Computed values

At the PET-MAD-S 1.6 (machine-learned potential) level, gamma''-Ni$_{3}$Nb (I4/mmm) (-1.5% biaxial strain parallel to (001)) shows a volume per atom of 11.9 Å³/atom. In the lab, unstrained Ni3Nb (I4/mmm) shows a volume of 12.14 Å³/atom (diffraction).

At the hybrid DFT (HSE06) level, ordered Si$_{1.5}$Sn$_{0.5}$C (P3m1) (-0.75% biaxial strain parallel to (0001)) shows a volume per atom of 15.0 Å³/atom.

According to GFN1-xTB (tight binding), MnNb$_{8}$ (I4/mmm) has a volume per atom of 18.1 Å³/atom.

At the DFT-PBEsol level, TaW (Cmm2) shows a volume per atom of 16.5 Å³/atom.

According to DFT (r2SCAN), AlAgSe$_{2}$ (P-4m2) (-3% biaxial strain parallel to (001)) has a volume per atom of 23.9 Å³/atom. In experiments on unstrained AlAgSe2 (I-42d), the volume is 23.83 Å³/atom (diffraction).

At the r2SCAN+rVV10 level, ReCl$_{6}$ (P-31m) (+1% biaxial strain parallel to (0001)) shows a volume per atom of 24.0 Å³/atom.

According to DFT (r2SCAN), NaMg2AlSeS3 (Cm) (+1% biaxial strain in the (010) plane) has a volume per atom of 23.7 Å³/atom.

According to rMS-RPBEl, RhMnAs (P-62m) (ferromagnetic alignment) has a volume per atom of 14.7 Å³/atom. Experimentally, RhMnAs (P-62m) has a volume of 15.02 Å³/atom (diffraction).